DFT results

Task: estimate the r2SCAN+rVV10 result for zircon-type LuVO4 in I41/amd.
Answer: average volume per atom 12.6 Å³ per atom
When LuVO4 (I41/amd) is measured, the volume is 12.80 Å³/atom (298 K, diffraction).

Task: estimate the SevenNet-l3i5 (machine-learned potential) result for baddeleyite-type NbNO in P21/c.
Answer: average volume per atom 11.1 Å³ per atom
Measurements on it find a volume of 10.65 Å³/atom (diffraction).